| Crystal | Symmetry | System | Theory | Remark | Volume per atom [Å3/atom] | measured |
|---|---|---|---|---|---|---|
| BaMnGe | P4/nmm, #129 | biaxially strained by -1% in the (100) plane | PET-OMat-S (machine-learned potential) | - | 29 | unstrained BaMnGe (P4/nmm): volume 26.93 Å³/atom (diffraction) |
| TlNbO₄ | P2/c, #13 | - | AM05 | - | 13 | - |
| MgPd2Ag | C2/m | - | PET-OMAD-S (machine-learned potential) | - | 15 | - |
| ZnMg₃SeTe₃ | Pmm2, #25 | - | r2SCAN+rVV10 | - | 30 | - |
| In4Bi3Sb | P-43m | - | PBEsol | - | 37 | - |
| MoCuAl | Imma, #74 | - | BEEF-vdW | - | 14 | - |
| Ba₃IrO₆ | C2/m, #12 | - | HSE12s | not the ground state | 17 | - |
| InNbO₄ | Pnc2, #30 | biaxially strained by +2.4% in the (001) plane | r²SCAN | - | 12 | unstrained InNbO4 (P2/c): volume 11.96 Å³/atom (diffraction) |
| CoAsTe | Pmn2₁, #31 | - | SevenNet-0 (machine-learned potential) | - | 19 | - |
| PdAuIn2 | P4/mmm | at 10 GPa | r²SCAN | - | 17 | - |
| GaAl₃P₃Sb | Cm, #8 | at a pressure of 1 GPa | r²SCAN | - | 22 | - |
| ScHfCuZn | P4mm, #99 | - | PET-OMAD-S (machine-learned potential) | - | 17 | - |